Simulation summary

Formula, Space group, Case, Theory, Result, experiment
InGa3N3As, P3m1, -, DFT (PBEsol), density 6.141 g/cc; average nearest-neighbor distance 2.036 angstrom; a 3.441 angstrom; cell length c 11.63 angstrom; average N-site bond length (4 nearest neighbors) 2.067 angstrom, -
rhombohedral Al4C3, R-3m, +0.8% biaxial strain in the (0001) plane, PW91, calculated lowest direct band-gap energy E_dir 2.031 eV, -
phoenicochroite (CrPb2O5), -, under uniaxial strain of +1.6% in the [100] direction, hybrid DFT (HSE06), calculated Eg 2.75 eV, "CrPb2O5 (C2/m): band gap 2.4 eV (film, spectral photoconductivity)"
Ta3AlC2 MAX phase, -, -, DFT (PBEsol), volume per atom 13.1 Å³/atom, "volume 13.32 Å³/atom (293 K, diffraction)"